## CsCuF3 [I4/mcm], neutral F vacancy (6-fold site), 30-atom cell
r²SCAN+SOC results
D(E) averaged from about 0.4 eV below to about 0.4 eV above E_F: 0.250 states/eV per atom

## intermetallic Ti12PtIn3 [P4/mmm], neutral Pt-on-In antisite (Pt_{In}) (site 2 of 2), 32-atom cell
MS-PBEl results
D(E) averaged from about 0.4 eV below to about 0.4 eV above E_F: 1.323 states/eV per atom

## terbium titanium silicide (TbTiSi) [P4/nmm]
PBEsol results
cell volume per atom: 20 Å^3/atom
experiment: volume 20.44 Å³/atom (diffraction)

## hafnium niobium vanadium nitride (HfNb2VN4) [P3m1]
LAK results
D(E) averaged from about 0.4 eV below to about 0.4 eV above E_F: 0.298 states/eV per atom

## Mg2AuGaSe4 [I-42m], (100) surface, 5.9 Å film
HSE06 results
calculated E_g^dir: 2.591 eV

## InAl5As4Sb2 [P3m1], substitutional Sn impurity at the Al site (Sn_{Al}) (site 4 of 5), 1 in 20
MACE-MPA-0 (machine-learned potential) results
energy of substitution: 0.9 eV

## magnesium chromium sulfide (Mg6CrS8) [Fm-3m], neutral S vacancy (V_{S}) (6-fold site), 30-atom cell
HISS results
total magnetic moment per cell: 6 Bohr magnetons
maximum site-projected spin moment: 3.005 Bohr magnetons

## intermetallic HfPdCu [I4mm]
PET-OMat-S (machine-learned potential) results
elastic tensor component C44: 60.26 GPa
Poisson's ratio ν_H in the Hill approximation: 0.328

## chromium gold selenide (CrAuSe4) [P2/m], neutral Se vacancy (V_{Se}) (next to 2 Cr and 1 Se), 24-atom cell, from the pure elements
r²SCAN+rVV10 results
remark: doubtful: it includes the strain energy of another functional's geometry
defect formation enthalpy ΔH_f: 1.5 eV

## scandium indium chromium sulfide (ScIn2CrS6) [R3], neutral Sc-on-In antisite (Sc_{In}) (site 1 of 2), 40-atom cell, from the pure elements
r2SCAN results
defect formation enthalpy ΔH_f: -3.5 eV

## akimotoite (MgSiO3), substitutional In impurity at the Si site (In_{Si}), 1 in 8
PBE0 results
calculated widest band gap in the vicinity of the Fermi level: 6.388 eV
calculated energy separation between the highest filled and lowest empty states: 0.000 eV
total magnetic moment per cell: 1 Bohr magnetons
maximum site-projected spin moment: 0.101 Bohr magnetons
experiment: undoped MgSiO3 (enstatite, Pbca): band gap 8.8 eV (300 K, normal-incidence specular reflectance)

## intermetallic LaScPd6 [P4/mmm], substitutional Au impurity at the Pd site (Au_{Pd}) (next to 8 Pd and 4 Sc), 1 in 24
PBEsol results
D(E) averaged from about 0.4 eV below to about 0.4 eV above E_F: 0.448 states/eV per atom

## (100) ordered Mg0.4Zn0.6Se surface [I-4m2], 6.1 Å film
PBEsol results
ionization potential: 5.6 eV

## vanadium carbide (V3C) [Pnma], (010) surface plane, 6.5 Å film
r2SCAN results
surface energy γ: 3.1 J m-2

## Pb3ZnSSe3 [Amm2]
r2SCAN results
highest zone-center phonon frequency of the computed cell: 231.0 cm⁻¹

## Zr2NiAsP [P63/mmc]
r2SCAN results
D(E) averaged from about 0.4 eV below to about 0.4 eV above E_F: 0.264 states/eV per atom

## (110) Al2CO surface [I-42d], 6.2 Å film
r2SCAN results
CBM depth below vacuum: 3.8 eV

## antiperovskite Cr3PtN, substitutional B impurity at the N site (B_{N}), 1 in 8
r2SCAN results
remark: doubtful: the cells may be in different spin or electronic states, so their differences needn't come from the stated change
total magnetic moment per cell: 52.14 Bohr magnetons

## silver zinc antimonide (Ag5ZnSb) [P4/mmm], substitutional In impurity at the Zn site (In_{Zn}), 25% In
LDA results
remark: doubtful
D(E) averaged from about 0.4 eV below to about 0.4 eV above E_F: 0.327 states/eV per atom

## AuAg6In2 [C2/m], neutral Ag-on-In antisite, 36-atom cell, from the pure elements
r²SCAN+SOC results
remark: doubtful: it includes the strain energy of another functional's geometry
defect formation enthalpy ΔH_f: 0.3 eV

## NbSe5, Te substituting for Se (next to 1 Nb and 2 Se) in a sheet, 1 in 30
HSE06 results
remark: doubtful
E_vac − E_F: 4.4 eV

## tantalum chromium gallium carbide (TaCrGaC) [P-3m1], substitutional Ge impurity at the C site (Ge_{C}) (next to 6 Cr), 1 in 8
PET-OMat-S (machine-learned potential) results
energy of substitution: 2.6 eV

## alpha-WC, substitutional Re impurity at the W site (Re_{W}), 1 in 18
OFR2 results
D(E) averaged from about 0.4 eV below to about 0.4 eV above E_F: 0.133 states/eV per atom

## SbS2, substitutional Bi impurity at the S site (Bi_{S}) (next to 1 Sb) in a sheet, 1 in 20
BLYP+D3 results
remark: doubtful: the cells may differ in a second way, such as a distortion that only some of them made, so their differences needn't come from the stated change
CBM depth below vacuum: 4.1 eV